First-principles data

With r2SCAN, we obtain for the (010) facet of GaIn2As2Sb (Cm) (thickness t = 6.4 Å) an electron affinity χ of 4.4 eV.
Calculations on a 2D sheet of ScGe2SbS5 (P3m1) (number of layers: 1) with PBEsol0 (remark: doubtful) yield an electron affinity χ of 4.1 eV.
Calculations on the (10-10) facet of 4H-silicon carbide (d_slab = 5.4 Å, hydrogen termination) with r2SCAN yield an electron affinity χ of 1.7 eV.
Calculations on the (11-20) facet of AlGaNP (P3m1) (thickness t = 5.3 Å) with WC yield an electron affinity χ of 4.4 eV.
Calculations on the (11-20) facet of Mg2Cl3Br (P-6m2) (thickness t = 10.8 Å) with PBE+D3(BJ) yield an electron affinity χ of 3.6 eV.
Calculations on the (010) facet of TaTlS3 (Pnma) (thickness t = 5.2 Å) with HSE06@PBE yield an electron affinity χ of 4.5 eV.
Calculations on the (110) surface of Sc3InN4 (P4/mmm) (4.6 Å film) with r2SCAN+D3(BJ)-ATM yield an electron affinity χ of 2.4 eV.
Calculations on a sheet of In2SeS (P-3m1) (4 layers) with PBE yield an electron affinity χ of 4.8 eV.
With rev-vdW-DF2, we obtain for a 2D sheet of Ga2InSe3 (Cm) (2 ML) (remark: doubtful) an electron affinity χ of 4.6 eV.
Calculations on a sheet of GeSSe (P3m1) (2 layers) with HSE06+D3(BJ) (remark: doubtful: the step to a band edge, which was taken from another method's bands, may not hold here) yield an electron affinity χ of 5.4 eV.
With PBEsol, we obtain for the (100) facet of GeSi5 (Imm2) (d_slab = 3.9 Å, hydrogen termination) an electron affinity χ of 2.9 eV.
Calculations on the (10-10) facet of Ga3In2AlAs6 (P31m) (thickness t = 12.3 Å) with RPBE yield an electron affinity χ of 3.5 eV.
Calculations on the (001) facet of monoclinic lanthanum tantalate (P2_1/c) (thickness t = 11.4 Å) with LDA yield an electron affinity χ of 2.1 eV.
Calculations on Bi-site In (InBi) in a sheet of BiSbTe3 (on 1 of 4 sublattice sites) with PBE+D3 (remark: doubtful) yield an electron affinity χ of 4.6 eV.
With HSE06@PBE, we obtain for a 2D sheet of WSeTe (remark: doubtful) an electron affinity χ of 3.6 eV.
Calculations on a 2D sheet of Sb4Se3Te3 (Pm) (number of layers: 1) with PBEsol+D3 (remark: doubtful) yield an electron affinity χ of 4.5 eV.
Calculations on a 2D sheet of GeBi2Te4 (R-3m) (number of layers: 1) with HSE03 yield an electron affinity χ of 4.2 eV.
Calculations on the (100) facet of Cd4MgSe2Te3 (I-4m2) (thickness t = 9.0 Å) with PBEsol yield an electron affinity χ of 4.0 eV.
With r2SCAN+rVV10, we obtain for a 2D sheet of GST124 (R3m) (number of layers: 1) (remark: doubtful) an electron affinity χ of 4.1 eV.
With TPSS, we obtain for the (100) facet of In5P3As2 (I-4m2) (thickness t = 4.3 Å) an electron affinity χ of 3.5 eV.
Calculations on the (110) facet of cubic potassium silicofluoride (thickness t = 5.8 Å) with r2SCAN yield an electron affinity χ of 0.9 eV.
With HSE06, we obtain for the (11-20) facet of Ga2AsSb (P3m1) (thickness t = 6.3 Å) an electron affinity χ of 4.3 eV.
Calculations on the (11-20) facet of Cd3SeTe2 (P3m1) (thickness t = 8.9 Å) with PBE yield an electron affinity χ of 3.7 eV.
When the (100) surface of Ga2O3 (C2/m) is measured, the electron affinity is 4 eV (single crystal, (100) face, photoemission spectroscopy). With PBE, we obtain for the (100) facet of β-gallia (thickness t = 18.2 Å) an electron affinity χ of 5.1 eV.
Calculations on a 2D sheet of Ga6Te3SeS2 with r2SCAN (remark: doubtful) yield an electron affinity χ of 3.7 eV.
With PBE+D4, we obtain for the (100) facet of AlGa4As5 (I-4) (thickness t = 9.0 Å) an electron affinity χ of 4.0 eV.
Calculations on the (100) facet of SnHfO4 (Cmmm) (thickness t = 10.3 Å) with PBE yield an electron affinity χ of 6.2 eV.
With AM05, we obtain for a 2D sheet of 2H-WSSe (P6_3mc) (2 ML) (remark: doubtful) an electron affinity χ of 4.6 eV.
With TPSS, we obtain for the (101) facet of rutile germanium oxide (thickness t = 4.8 Å) an electron affinity χ of 4.6 eV.
With r2SCAN, we obtain for the (110) surface of chalcopyrite ZnSnAs2 (I-42d) (10.3 Å film) an electron affinity χ of 4.5 eV.
With r2SCAN+D3(BJ), we obtain for a sheet of ZrSn2S6 (C2/m) (1 layer) an electron affinity χ of 5.6 eV.
Calculations on the (10-10) surface of Pb3SeTe2 (P-3m1) (11.6 Å film) with PBEsol yield an electron affinity χ of 4.2 eV.